Compound, Space group, Case, observed, Functional, Result
rhombohedral TlMo₆S₈ (thallium molybdenum sulfide), "R3̄, rhombohedral", -, -, r²SCAN, volume per atom 19.7 A^3/atom
hexagonal HeLiBr, "P6₃mc, hexagonal", -, -, r²SCAN+D4, formation energy -1.08 eV per atom
cubic Sc-Fe-Al compound Sc₂FeAl, "Fm3̄m, cubic", -, -, r²SCAN, ρ 3.86 g cm⁻³; atomization energy per atom 4.28 eV per atom; Fermi-level density of states 0.537 per eV per atom
monoclinic lithium dititanate, "P2/m, monoclinic", -, -, r²SCAN, computed E_g (direct) 3.33 eV
tetragonal cobalt(IV) oxide, "I4̄2d, tetragonal", -, -, r²SCAN+U, magnetic moment per atom 0.00 μB/atom
monoclinic anhydrous beryllium sulfate, "Pc, monoclinic", -, BeSO4 (I-4): volume = 11.59 Å³/atom (diffraction), PBE0, volume per atom 11.9 A^3/atom
hexagonal NaBaSb (sodium barium antimonide), "P6̄2m, hexagonal", -, -, r²SCAN+rVV10, volume per atom 34.9 A^3/atom
orthorhombic TaCoB₂ (tantalum cobalt boride), "Pnma, orthorhombic", -, -, r²SCAN, volume per atom 9.4 A^3/atom
monoclinic Sr₄ZrRu₃O₁₂ (strontium zirconium ruthenium oxide), "P2₁/c, monoclinic", transition: Curie, -, "r²SCAN linear response, Monte Carlo", Curie temperature from linear-response exchange parameters 436 K
monoclinic CuSi₂P₃, "Cc, monoclinic", "gap: HSE06, wavelength: 589, thickness: 500", -, "r²SCAN with independent particles and HSE06's gap, at long wavelengths", independent-particle refractive index in the long-wavelength limit 3.41; independent-particle birefringence Δn in the long-wavelength limit 0.108
monoclinic RbHg₅Cl₁₁ (rubidium mercury chloride), "C2/m, monoclinic", -, -, r²SCAN+D3, magnetic moment per atom 0.00 μB/atom
triclinic Cs₂Zn₃N₂S, "P1̄, triclinic", -, -, r²SCAN, volume per atom 25.4 A^3/atom